1. Li2Mg (#63), neutral magnesium monovacancy, 36 atoms per supercell: r²SCAN mean radial shift ⟨Δr⟩ of the defect's first neighbours (negative if inward) -0.038 Å, max. displacement of host atoms 0.313 Å
2. ordered Sn0.25Ge0.5Si0.25O2 (#5): LAK directional harmonic mean hole mass ⟨1/mh*⟩⁻¹ 3.663 m_e
3. MnP-type nickel monosilicide(001) surface, 5.5 Å thick: PBE (remark: doubtful: it includes the strain energy of another functional's geometry) E_surf 1.90 J/m2
4. FeB-type hafnium monosilicide: PBE cell volume per atom 17.1 Å3/atom [experiment: volume 16.97 Å³/atom (diffraction)]
5. C3GeSi4 (#215), neutral silicon monovacancy, 32-atom supercell, elemental reference states: r²SCAN (remark: doubtful) defect formation enthalpy ΔHf 1.80 eV
6. MnSi4Ta(100) surface (#12), 7.8 Å thick: PET-OMat-S (machine-learned potential) E_surf 1.36 J/m2
7. KLiTe (P4/nmm), Co substituting for Li, under +1.5% of biaxial strain in the (001) plane, 25% Co: PBEsol total spin magnetic moment of the cell 2 μB, largest single-site spin moment (m_max) 1.718 μB
8. tantalum pentoxide (Ta2O5) (#59), (010) surface, 13.0 Å thick: PBEsol mean nearest-neighbour (NN) spacing 1.929 Å, slab thickness between the outermost nuclei 11.01 Å, shortest interatomic distance 1.881 Å
9. NaZn13 (#226), neutral zinc monovacancy (12-fold site), zinc-rich, 28 atoms/cell: MACE-MPA-0 (machine-learned potential) defect formation enthalpy ΔHf 0.06 eV
10. CoNiSi2Zr (#119): PBEsol N(E) within ~0.2 eV of EF 0.706 states/eV per atom, spin polarization near EF 9.85 %, largest single-site spin moment (m_max) 0.353 μB
11. Ge3Si2Sn (#156): vdW-DF2 N(E) within ~0.4 eV of EF 0.069 states/eV per atom
12. AgTe3 (#229): MACE-MPA-0 (machine-learned potential) ΔEf -0.07 eV/atom
13. ordered RuGe0.25Si0.75 (#146), neutral ruthenium monovacancy (next to 2 Ge, 6 Ru and 5 Si), 32-atom supercell, elemental reference states: PET-MAD-S 1.6 (machine-learned potential) defect formation enthalpy ΔHf 1.42 eV
14. beta-CoH2O2, sheet, 2 layers thick: HSE06 largest single-site spin moment (m_max) 2.724 μB
15. N2TaW (#25): PBEsol N(E) within ~0.4 eV of EF 0.384 states/eV per atom
16. ordered InSe0.75S0.25 (#156): PBE+D3(BJ) ΔEf -0.51 eV/atom
17. AlAsGa3N3 (#156), substitutional carbon on the nitrogen site (site 3 of 3), on 1 of 12 sublattice sites: PBE substitution energy 0.95 eV
18. scandium tantalate (ScTaO4) (#7): LDA CBM effective mass 1.22 m_e
19. ordered BiSeI0.5Br0.5 (#31): PET-OMAD-S (machine-learned potential) bulk modulus B0 17 GPa
20. WS2 (P63/mmc), sheet, 4 layers: PBE CBM effective mass 0.55 m_e
21. NaPt2Se3 (#186), substitutional bromine on the selenium site (site 2 of 2), on 1 of 12 sublattice sites: PET-OMat-S (machine-learned potential) substitution energy 0.56 eV
22. chalcostibite copper antimony disulfide(100) surface, 6.0 Å thick: r²SCAN EA 4.77 eV [experiment: CuSbS2 (Pnma): electron affinity 3.43 eV (XPS)]
23. magnesium oxide (MgO), (001) film, around 10 angstroms thick, outermost magnesium swapped out for copper: PBEsol mean nearest-neighbour (NN) spacing 2.106 Å, vertical height h between the lowest and highest atoms 8.568 Å, separation between a replacement atom and the closest atom in the rest of the thin film 2.109 Å
24. indium oxide (In2O3) (#12), (100) surface, 11.6 Å thick: r2SCAN+D3(BJ) EA 5.30 eV [experiment: In2O3 (Ia-3): electron affinity 4.5 eV]
25. HfSSe (#12): r2SCAN+D3(BJ) unit-cell parameter a 13.66 Å, b-axis lattice constant 3.681 Å, unit-cell parameter c 6.368 Å, calculated density 6.732 g/cm3, mean nearest-neighbour (NN) spacing 2.576 Å, conventional unit cell angle β 116.9 degrees
26. LaLiO4Ti(100) surface (#129), 7.5 Å thick: PET-OMAD-S (machine-learned potential) E_surf 0.67 J/m2
27. Si2Sn (#22), substitutional bismuth on the tin site, biaxial ε∥ = +1.6% on (110), 10% Bi: PBEsol unit-cell parameter a 5.724 Å, b-axis lattice constant 5.892 Å, unit-cell parameter c 17.71 Å, mean distance between the dopant and its 4 nearest neighbours 2.691 Å, ΔV/V (per-atom volumes) 0.098 %
28. hexagonal AlPdY(10-10) surface (#189), 18.6 Å thick: PBE electron work function 3.04 eV
29. MoNbSe3Te (#156), neutral molybdenum monovacancy, 24 atoms per supercell: r2SCAN+rVV10 N(E) within ~0.4 eV of EF 0.762 states/eV per atom
30. AgAl3TaTi(010) surface (#38), 4.0 Å thick: PET-MAD-S 1.6 (machine-learned potential) E_surf 1.88 J/m2
31. WMoSe3Te (P3m1), Fe substituting for Mo (next to 6 Se), 1 in 6: rev-vdW-DF2 total spin magnetic moment of the cell 1.922 μB, largest single-site spin moment (m_max) 1.333 μB
32. AlGaInP3(11-20) surface (#156), 5.9 Å thick: PBE+D3 ionization potential (IP) 5.47 eV